Within PBE, TaScO<sub>4</sub> (space group P-4m2, No. 115) is found to have a calculated band gap of 2.58 eV.
NbTiGe<sub>4</sub> (space group F222, No. 22) (-3% biaxial strain in the (001) plane) was studied in PBEsol, where its calculated band gap equals 0.00 eV.
Within PBEsol, Sn<sub>2</sub>PbSrO<sub>6</sub> (space group P4/mmm, No. 123) is found to have a calculated band gap of 0.95 eV.
Sr2NiWO6 (space group I4/m) was studied in PBEsol (remark: not the ground state), where its calculated band gap equals 0.86 eV. In experiments on Sr2NiWO6 (I4/m), the band gap is 3.3 eV (powder, UV-vis diffuse reflectance).
HfLaNO<sub>2</sub> (space group Pmma, No. 51) (at 9 GPa) was studied in PBEsol, where its calculated band gap equals 1.26 eV. In experiments on HfLaNO2 (Pnma) at ambient pressure, the band gap is 3.35 eV.
HfTi<sub>2</sub>CN<sub>2</sub> (space group P3m1, No. 156) (-4.5% biaxial strain in the (11-20) plane) was studied in LDA (VWN), where its calculated band gap equals 0.00 eV.
Within PBEsol, ZrSnO<sub>3</sub> (space group Pm-3m, No. 221) is found to have a calculated band gap of 1.70 eV.
HfO2 (space group Pca21) was studied in WC, where its calculated band gap equals 4.44 eV. Experiment gives HfO2 (monoclinic, P21/c) a band gap of 5.7 eV.
cubic AlLaO<sub>3</sub> (space group Pm-3m, No. 221) (+3% uniaxial strain along [001], other dimensions held) was studied in GW (G0W0 from PBE), where its calculated band gap equals 4.30 eV. In the lab, unstrained AlLaO3 (perovskite, R-3c) shows a band gap of 5.6 eV.
Within BLYP, Ni<sub>3</sub>Nb<sub>4</sub>P<sub>8</sub> (space group P-4m2, No. 115) is found to have a calculated band gap of 0.00 eV.
Within PBEsol, In$_{4}$GaAlP$_{6}$ (space group P3m1) is found to have a calculated band gap of 0.50 eV.
Sn<sub>2</sub>LaKO<sub>6</sub> (space group P4/mmm, No. 123) (+1.5% biaxial strain in the (110) plane, other dimensions held) was studied in HSE06@PBE, where its calculated band gap equals 3.12 eV.
A 2D slab of GaAuSSe was studied in r2SCAN, where its calculated band gap equals 0.00 eV.
Hf2Zr2TiN5 (space group I4mm) (+2.4% shear strain between [001] and [110]) was studied in LDA, where its calculated band gap equals 0.00 eV.
ordered Hf<sub>0.5</sub>Zr<sub>0.5</sub>O<sub>2</sub> (space group Pc, No. 7) (-3% biaxial strain in the (001) plane) was studied in HSE06@PBE, where its calculated band gap equals 5.97 eV.
AlInO<sub>3</sub> (space group P6<sub>3</sub>/mmc, No. 194) (on the lattice of InGaO3) was studied in r2SCAN, where its calculated band gap equals 2.58 eV.